First-principles data

the study of doping limits (r2SCAN+rVV10, against HSE06's band edges) run on rhombohedral Bi2GeSe4 (space group R3m, no. 160) finished: n-type doping limit below the conduction-band bottom = 0.36 eV, p-type doping limit above the valence-band top = 0.34 eV
the study of adsorption in HSE06 (starting from r2SCAN's structures) run on ZnAlAsSe (space group R3m), (11-20) surface finished: adsorption energy of O by HSE06 = 0.26 eV, adsorption energy of S by HSE06 = 0.02 eV, adsorption energy of O less that of S by HSE06 = 0.24 eV
r2SCAN+rVV10 run on monoclinic Cu2CdSnTe2S2 (space group C2, no. 5), neutral sulfur monovacancy, S-rich finished: defect formation energy = 1.9 eV
r2SCAN run on orthorhombic yttrium iridium silicide Y2IrSi (space group Amm2, no. 38) finished: energy of formation = -0.9 eV per atom
r2SCAN run on hexagonal barium zirconium ruthenium oxide Ba3ZrRu2O9 (space group P6_3/mmc, no. 194) finished: energy of formation = -2.6 eV per atom
r2SCAN run on trigonal barium calcium oxide Ba2CaO3 (space group P-3m1, no. 164), aluminum interstitial (remark: may include the filling of a band) finished: binding energy of one added Al atom = -0.84 eV, voltage for one added Al atom = -0.28 V
PBEsol run on orthorhombic hafnium cobalt phosphide HfCoP (space group Pnma, no. 62) finished: energy of formation = -1.2 eV per atom
r2SCAN+rVV10 run on hexagonal lutetium gallium oxide LuGaO3 (space group P6_3cm, no. 185) finished: density = 8.31 g/cm³, energy above competing phases = 13 meV/atom, cohesive energy = 6.29 eV/atom [measured: LuGaO3 (phase not stated): density 8.8 g/cm³]
r2SCAN run on Pt2InSn (space group P63/mmc), (11-20) surface finished: surface energy = 1.0 J/m²
RPBE run on orthorhombic Cu3Ge, (001) slab (remark: on (001), next to Cu and Ge) finished: barrier to splitting adsorbed O2 in RPBE = 0.40 eV, transition-state energy for splitting O2 in RPBE = 0.02 eV, energy of O2's fragments side by side in RPBE = -2.32 eV
r2SCAN+rVV10 run on tetragonal AgCdZnGaS4 (space group I-4, no. 82) finished: net moment = 0.0 μB per atom
r2SCAN+U run on monoclinic ZnNi7Ge12O32 (space group Cm, no. 8) (remark: the magnetic order is undecided) finished: net moment = 0.0 μB per atom
r2SCAN run on OsB (space group P-6m2), (30-31) surface finished: surface energy = 3.4 J/m²
r2SCAN+rVV10 run on tetragonal zinc beryllium selenide ZnBe3Se4 (space group I-42m, no. 121) finished: volume = 18 Å³ per atom
r2SCAN+rVV10 run on wurtz-kesterite Ag2ZnSiS4 finished: theoretical band gap = 2.2 eV [measured: optical gap 3.28 eV (at an unstated temperature, by diffuse reflectance spectroscopy)]
r2SCAN run on beta-MgMoO4 (space group C2/m, no. 12), neutral molybdenum monovacancy, Mo-rich finished: defect formation energy = 11.8 eV
HSEsol run on monoclinic Mg16Sn16BiAs16P15 (space group C2, no. 5) finished: theoretical band gap = 1.5 eV
r2SCAN run on orthorhombic thulium rhodium antimonide TmRhSb (space group Pnma, no. 62) finished: density = 10.61 g/cm³, energy above competing phases = -46 meV/atom, states at Fermi level = 0.42 per eV per atom
r2SCAN+U+rVV10 run on trigonal cesium iron chloride Cs3Fe2Cl9 (space group P-3m1, no. 164) finished: net moment = 0.0 μB per atom
r2SCAN run on monoclinic SrZrGeO5 (space group C2/c, no. 15) finished: net moment = 0.0 μB per atom
r2SCAN run on In31GeN32 (space group Pm-3m) finished: energy of formation = 0.1 eV per atom
r2SCAN run on NbAu (space group P4/nmm), (001) surface, slab: large finished: adsorption energy of H by r2SCAN = -0.211 eV
r2SCAN run on tetragonal Pd-Ga compound PdGa5 (space group I4/mcm, no. 140) finished: volume = 17 Å³ per atom [measured: volume 17.33 Å³/atom (diffraction)]
HSE06's gap, shifted by Allen-Heine-Cardona theory (r2SCAN) and a learned potential's expansion (of a structure that only it relaxed) run on wurtz-kesterite Li2ZnSnS4 finished: band gap at 300 K, with r2SCAN's phonons = 2.98 eV